Computed values

When Cr$_2$K$_2$Sb$_2$O$_7$ (#12) is calculated with PBE+U, the volume is 19.8 Å³ per atom.
We ran PET-OMat-S (machine-learned potential) on indium trifluoride (#167) and found that its volume is 16.2 Å³ per atom. Experimentally, it has a volume of 15.19 Å³/atom (diffraction).